Crystal; Space group; Functional; Calculated bandgap energy [eV]; observed
(H2O2)(Br2); P2_1/c; r²SCAN+rVV10; 2.47; -
RaSr2Bi2; P-3m1; r²SCAN+rVV10; 1.27; -
Sr2(BN2)(N3); R-3m; HSE06 hybrid DFT; 3.30; -
aurivilliusite (Hg2OI); -; HSE06 hybrid DFT; 1.63; -
lithium beryllium phosphate; Pna2_1; GW (G₀W₀@r²SCAN); 10.20; -
lithium aluminum diselenide; P2_12_12_1; HSE06 hybrid DFT; 3.96; LiAlSe2 (Pna21): band gap = 3.6 eV (powder, optical band gap)
Rb2CuRhCl6; Fm-3m; DD-r²SCANH with spin-orbit coupling; 1.33; -
Li3La3P4; R-3m; HSE06 hybrid DFT; 0.43; -